1. Hf2Nb3N5 in P-6m2: PET-OMat-S (machine-learned potential) average volume per atom 11 Å^3/atom
2. silver indium tin antimonide (Ag3In3SnSb) in Pmm2: PBEsol average volume per atom 23 Å^3/atom
3. GeWO5 in I4mm: PBEsol average volume per atom 16 Å^3/atom
4. In2BSb3 in P-3m1, -1% biaxial strain in the (11-20) plane: PBEsol average volume per atom 23 Å^3/atom
5. cubic double perovskite barium iron molybdate: PET-OMat-S (machine-learned potential) average volume per atom 14 Å^3/atom; vs lab value: volume 13.13 Å³/atom (diffraction)
6. intermetallic RuFe2Pd in P4/mmm: PBEsol (remark: not the ground state) average volume per atom 13 Å^3/atom
7. ordered W0.75Mo0.25S2 in Imm2: LDA average volume per atom 17 Å^3/atom
8. wurtzite indium arsenide in P6_3mc, -1.5% biaxial strain in the (0001) plane: GFN1-xTB (tight binding) average volume per atom 28 Å^3/atom; vs lab value: unstrained InAs (F-43m): volume 27.79 Å³/atom (diffraction)